ZnFeSi2O6 [C2/c, #15]; r2SCAN; net magnetic moment μ 0.4 μB/atom
In4B2As3Sb3 [C2, #5]; r2SCAN; crystal density 5.868 g/cc; mean nearest-neighbour (NN) spacing 2.354 Å; length of lattice vector a 17.26 Å; unit-cell parameter b 6.022 Å; c 5.833 Å; ∠(a, c) of the conventional cell 91.50 degrees
In2AlSb3 [I-4m2], on the lattice of Ga2AlSb3; HSE06@PBE; calculated lowest direct bandgap 1.564 eV
Fe3Co3B4O12 [R3]; PBE+U; length of lattice vector a 8.291 Å; c 12.69 Å
Pt3Ti2Se10 [P-3m1, #164], biaxially strained by -1% in the (11-20) plane; PBE+D3(BJ); length of lattice vector a 3.652 Å; c 26.11 Å; crystal density 8.034 g/cc; mean nearest-neighbour (NN) spacing 2.525 Å; d_min(Ti–first shell) 2.566 Å; longest Ti–neighbour distance in the first coordination sphere 2.594 Å
ordered Sn0.5Ge0.5O2 [Pnc2, #30]; LDA (remark: doubtful: it includes the strain energy of another functional's geometry); formation enthalpy -2.0 eV per atom
rocksalt LiCl, biaxially strained by +4.5% in the (110) plane, cell otherwise fixed; GW (G₀W₀@PBEsol); calculated lowest direct bandgap 8.381 eV; vs measured: unstrained LiCl (NaCl structure, Fm-3m): band gap = 9.4 eV
Mn2BiScO6 [R3, #146]; SevenNet-l3i5 (machine-learned potential); B_0 117 GPa
Si-III, under 3 GPa; PBEsol (remark: without LO-TO splitting); maximum zone-center phonon frequency (no LO-TO splitting) 491 cm⁻¹; vs measured: Si (diamond cubic, Fd-3m) at ambient pressure: highest zone-centre phonon = 520.4 cm⁻¹ (Raman spectroscopy)
PTeAsSe2, sheet, +6% uniaxial strain in its plane, at right angles to a shortest lattice vector; revPBE+D3(BJ) (remark: doubtful); electron work function 4.5 eV
MnSe [Cmc21]; PET-OMat-S (machine-learned potential) (remark: doubtful); volume per atom 26 Å^3/atom; vs measured: MnSe (P63mc): volume = 24.70 Å³/atom (diffraction)
Al3In2BN6 [P3m1, #156]; PBE; length of lattice vector a 3.193 Å; c 15.78 Å; crystal density 4.832 g/cc; mean nearest-neighbour (NN) spacing 1.874 Å